Calculated properties

formula; symmetry; case; observed; method; remark; theoretical band gap [eV]
orthorhombic Y2MgO4; Cmce; -; -; HSE; -; 5.7
tetragonal ZnNi8; I4/mmm; under uniaxial strain of +2% in the [110] direction, other dimensions fixed; -; HSE; -; 0.0
hexagonal Al3CoPt2Hf3; P-62m; -; -; HSE; -; 0.0
monoclinic TiCu2Te3; P2_1/m; -; -; HSE12s; -; 0.4
rhombohedral Sc6SnTe10; R-3m; biaxial ε_∥ = +3%, (0001) plane; -; HLE17; -; 0.8
monoclinic CaO6Br2; C2/c; -; -; GGA-PBEsol; -; 3.7
cubic CdSn3S4; P-43m; -; -; DFT-LDA; -; 0.0
tetragonal TlFe2Se2; I4/mmm; -; -; GGA-PBEsol; -; 0.0
rhombohedral Ti2GaCuO6; R3; biaxial ε_∥ = -3.6%, (10-10) plane; -; GGA-PBEsol; -; 0.9
ScSiTe3; R-3; -; -; HSE06+D3; -; 1.3
hexagonal titanium(IV) carbide; P6_3/mmc; external pressure of 4 GPa; -; HSE; -; 0.0
tetragonal Pt3ReY2Si4; P-4m2; (001) in-plane biaxial strain of +4.5%, no out-of-plane cell relaxation; -; r2SCAN+SOC; -; 0.0
triclinic Hg4Au3AgS4; P-1; biaxial ε_∥ = +1.5%, (100) plane; -; HSE; -; 1.9
orthorhombic Ni5V; Cmmm; uniaxial [001] strain of +3%; -; r²SCAN; -; 0.0
CrRuFeAl; F-43m; -; -; DFT-LDA; -; 0.0
zinc-blende indium monophosphide; -; shear strain of +6.75% between the [001] and [110] directions; unstrained InP (F-43m): band gap = 1.35 eV (300 K); HSE; -; 1.1
Hf3ZrO8; Amm2; +3% biaxial strain in the (001) plane, other dimensions held; -; optB88-vdW; -; 3.9
orthorhombic BiYO2Se; Cmcm; biaxial ε_∥ = -1.2%, (100) plane; -; TASK; -; 2.7
SrGeSe2; Pmc21; -; -; GGA-PBEsol; -; 0.8
SrAg2SnS3Se; P1; +1.5% uniaxial strain along [010], other dimensions held; -; HSE; doubtful: a control may not isolate what it is meant to, or may not be quite as described; 1.1
cubic RhNb3; Pm-3n; -; band gap = 0 eV (a metal, no gap); DFT-LDA; -; 0.0
orthorhombic SnHf3; Cmcm; -; -; HSE; -; 0.0
rhombohedral AlLaAs2O6; R-3; -; -; PBEsol+D3(BJ); -; 3.0
CaHfN2; R-3m; R-3m order; -; r2SCANh; -; 1.5